Computed values

| Formula | Symmetry | Case | Theory | Remark | Result | measured |
|---|---|---|---|---|---|---|
| rock-salt PbSe | Fm3̄m, #225 | - | r²SCAN | - | computed widest gap near the Fermi level 0.673 eV; computed gap between filled and empty levels 0.673 eV | band gap 0.26 eV (rocksalt, direct) |
| PuNiC2 | Amm2 | (010) surface, 9.0 Å film | GGA-PBEsol | - | work function 3.8 eV | - |
| ordered Hf₀.₈Ti₀.₂N | I4/m, #87 | (100) surface, 14.1 Å thick film | GGA-PBEsol | - | work function 2.5 eV | - |
| AuCuZn₂ | Pmmn, #59 | - | PET-OMAD-S (machine-learned potential) | - | volume 14 Å³/atom | AuCuZn2 (Fm-3m): volume 14.26 Å³/atom (diffraction) |
| Yb2Pd5Pt | I4/mmm | - | OFR2 | - | density of states within about 0.4 eV of the Fermi level 0.780 states/eV per atom; energy of mixing from YbPt3 and YbPd3 in the Pm-3m structure -5.515 meV/atom | - |
| Li₃PSe₄ | I4̄2m, #121 | - | PBEsol+D3(BJ) | doubtful: it relaxed to a cell whose proportions differ from the given one's by over 8% | volume 21 Å³/atom | - |
| cubic perovskite SrFeO₃ | Pm3̄m, #221 | - | HISS | - | largest spin moment on one atom 3.756 μB | ordered moment 2.96 μB (cubic perovskite, single crystal, for Fe, 2 K, single-crystal neutron diffraction) |
| MnTe₂ | Cmcm, #63 | Al(Mn), substituted fraction x = 1/8 | rVV10 | - | lattice constant a 3.920 Å; lattice constant b 6.632 Å; lattice constant c 12.45 Å; mean distance from the doped site to its 6 nearest neighbours 2.821 Å; change in volume per atom 1.292 % | - |
| Zn₂Si₂Bi₃Sb | P1, #1 | - | r²SCAN | - | volume 30 Å³/atom | - |
| ZnWO4 | P2/c | Ti substituting for W, 1 in 4 | HSE | - | computed gap between filled and empty levels 2.255 eV; net spin moment of the cell 2 μB; largest spin moment on one atom 0.843 μB | - |
| CaPdCuGa₂ | I4̄m2, #119 | (100) surface, 6.4 Å thick film | r²SCAN | - | work function 3.8 eV | - |
| K₂N₂Cl | - | thin (010)-oriented layer, film thickness ~8 Å, plane indexed on the ordered lattice, Cs replacing the outermost K atoms | GGA-PBEsol | - | mean distance to the nearest neighbour 2.179 Å; height between the outermost atoms 6.728 Å; distance from a replaced site to the nearest atom of the rest of the film 2.821 Å | - |
| Y₂Pd₂Ga | P4/mbm, #127 | - | PET-OMAD-S (machine-learned potential) | - | elastic constant C44 43.81 GPa; Poisson's ratio (Hill average) 0.332; longitudinal speed of sound in a polycrystal 4.255 km/s; transverse speed of sound in a polycrystal 2.135 km/s; elastic Debye temperature 261.4 K | - |
| YMn₂Ge₂ | I4/mmm, #139 | neutral Vac(Y), 25 atoms per supercell | HSE | - | density of states within about 0.4 eV of the Fermi level 0.264 states/eV per atom; spin polarisation near the Fermi level -16.94 %; net spin moment of the cell 40.09 μB; largest spin moment on one atom 4.123 μB | - |
| Ni4ZnO5 | C2/m | - | r²SCAN | not the ground state | volume 9 Å³/atom | - |
| V3W6Cr2 | - | (110) film, about 8 Å thick (on the ordered crystal's own axes), with Mo for the outermost Cr | HSE | - | work function 4.6 eV | - |